W4S7Se (space group P3m1) / DFT-LDA / theoretical maximum bandgap in the neighbourhood of the Fermi energy 0.738 eV / theoretical ε(lowest unoccupied) − ε(highest occupied) 0.738 eV
WTiN2 (space group P-3m1), (11-20) surface, 8.6 Å film / GGA-PBE / work function φ 3.5 eV
HgCdSeTe (space group R3m) / PET-MAD-S 1.6 (machine-learned potential) / average volume per atom 32 A^3/atom
Mn2AlB2 MAB phase, Mo_Mn, 1 out of 10 / GGA-PBE / DOS near EF (about ±0.4 eV) 0.558 states/eV per atom / degree of spin polarisation around EF 23.19 % / total magnetic moment per cell 3.56 μB / largest single-site spin moment (m_max) 0.591 μB
FePdSi2 (space group P2_1) / r2SCAN meta-GGA (remark: doubtful: it includes the strain energy of another functional's geometry) / enthalpy of formation -0.2 eV atom⁻¹
zincblende SiC, B_C, 1 out of 16 / GFN1-xTB (tight binding) / theoretical maximum bandgap in the neighbourhood of the Fermi energy 1.603 eV / theoretical ε(lowest unoccupied) − ε(highest occupied) 0.000 eV; vs experiment: undoped SiC (F-43m): band gap = 2.3 eV
ordered Sn0.5Ge0.25Si0.25 (space group R3m), (11-20) slab, slab thickness 4.3 Å, H-passivated / GGA-PBEsol / E_surf with the bulk solid and H2 molecules as reference states 0.350 J/m²
In3Te4 (space group R-3m) / PBE+D3(BJ) / DOS near EF (about ±0.2 eV) 0.239 states/eV per atom
TiTa2W3 (space group P2/m), (100) surface, 8.4 Å film / r2SCAN meta-GGA (remark: doubtful: it includes the strain energy of another functional's geometry) / γ_surf 3.3 J/m²
ordered Si0.5Ge0.5 (space group Pm), neutral Va_Si (site 2 of 4), Ge-rich environment, 32 atoms per supercell / MACE-MPA-0 (machine-learned potential) / ΔEf 2.1 eV
TiNbO4 (space group Cmmm), (100) slab, slab thickness = 9.9 Å / r2SCAN meta-GGA / work function φ 4.7 eV
ZrNb3C4 (space group R-3m), Hf_Zr, 1 out of 4 / GGA-PBEsol / unit-cell parameter a 3.178 angstrom / c 31.19 angstrom / ⟨d⟩ from the doped site to its 6 NNs 2.285 angstrom / relative variation of the volume per atom -0.235 %